Simulation summary

Formula  Symmetry  System  Method  Remark  Result  observed
TaSTe  -  two-dimensional crystal  LDA  doubtful  work function 4.31 eV  -
trigonal ordered Zr0.5Ti0.5Se2  P-3m1  superlattice period 1 + 1  PBE+D3(BJ)  -  average volume per atom 22.2 A^3/atom  Zr0.5Ti0.5Se2 (P2/m): volume 23.13 Å³/atom (diffraction)
Sn2Ge2TeSSe2  Pm  2 + 2 superlattice  MS2  doubtful: the gap is so narrow that the bands may be inverted  electron band mass 0.22 m₀  -
trigonal ordered Hf0.5Ti0.5TaNbC3  P3m1  superlattice period 1 + 1  WC  -  D(E) averaged from about 0.4 eV below to about 0.4 eV above E_F 0.306 states/eV per atom  -
trigonal AgNiPdSn  P3m1  -  PET-OMat-S (machine-learned potential)  -  G_H 14.74 GPa; isotropic Young's modulus in the Voigt–Reuss–Hill (VRH) scheme 41.47 GPa; C11 88.27 GPa; C12 67.44 GPa; C13 56.02 GPa; C33 138.1 GPa  -
ScSbTe3  -  two-dimensional crystal, 180°-twisted bilayer, Te-on-Te stacking  PBE+D3(BJ)  doubtful  electron affinity χ 3.38 eV  -
Bi2SeTe2  -  two-dimensional crystal  LDA  -  theoretical E_gap 0.82 eV  -
monoclinic ordered W0.75Mo0.25  P2/m  -  PBEsol  doubtful: the k-mesh, or the interpolation on it, may be too coarse  lattice parameter a 2.735 Å; b 4.442 Å  -
GaAlBiSb  P3m1  1 + 1 superlattice  PBEsol  -  C44 19.79 GPa; max. Γ phonon freq. (computed cell) 309.2 cm-1  -
monoclinic ordered Al0.5Ga0.5B2N3  Pm  superlattice period 1 + 1  MACE-MPA-0 (machine-learned potential)  -  Debye temperature from elastic constants 1019 K  -
tetragonal ordered Pt3Sb0.5As0.5  I4mm  superlattice period 1 + 1  PBE  -  formation energy -0.12 eV/atom  -
MoSeTe  -  two-dimensional crystal, bilayer, 0° twist, Te at the hollow site  rev-vdW-DF2  doubtful  E_vac − E_VBM 5.75 eV  -
hexagonal ordered W0.5Mo0.5SeS  P-6m2  superlattice period 2 + 2  r2SCAN+rVV10  -  C33 47.99 GPa; C44 15.70 GPa; max. Γ phonon freq. (computed cell) 428.7 cm-1; Poisson's ratio (Voigt–Reuss–Hill average) 0.213  -
trigonal ordered Sn0.5Ge0.5SSe0.75Te0.25  P3m1  superlattice period 4 + 4  PBE+D3(BJ)  -  D(E) averaged from about 0.4 eV below to about 0.4 eV above E_F 0.250 states/eV per atom  -
orthorhombic ordered Mo0.5W0.5GeSi  Cmm2  superlattice period 2 + 2  WC  -  D(E) averaged from about 0.4 eV below to about 0.4 eV above E_F 0.188 states/eV per atom  -
InS  -  sheet, two layers, parallel, S over S  optB88-vdW  -  E_vac − E_VBM 6.48 eV  -
monoclinic ordered SnSSe0.5Te0.5  Pm  -  SevenNet-l3i5 (machine-learned potential)  doubtful: it relaxed to a cell whose proportions differ from the given one's by over 8%  average volume per atom 30.0 A^3/atom  -
cubic Ag2O  Fm-3m  -  PBEsol  -  average volume per atom 15.1 A^3/atom  Ag2O (Pn-3m): volume 17.98 Å³/atom (diffraction)
monoclinic TiTa2VC2  Pm  -  r2SCAN  -  theoretical E_gap 0.00 eV  -
orthorhombic ordered BTa0.5Nb0.5O4  Pmma  superlattice period 2 + 2  rSCAN  doubtful: it includes the strain energy of another functional's geometry  formation energy -2.87 eV/atom  -
YRhAs  I41md  -  r2SCAN  -  average volume per atom 19.9 A^3/atom  -
trigonal HfTiCN  P3m1  superlattice period 3 + 3  LDA  -  formation energy -1.40 eV/atom  -
monoclinic SnMoNi6  P21/m  superlattice period 2 + 2  PBE  doubtful: it includes the strain energy of another functional's geometry  formation energy -0.11 eV/atom  -
Mn2Al2SiGe  P4mm  1 + 1 superlattice  SevenNet-0 (machine-learned potential)  -  incompressibility 118 GPa  -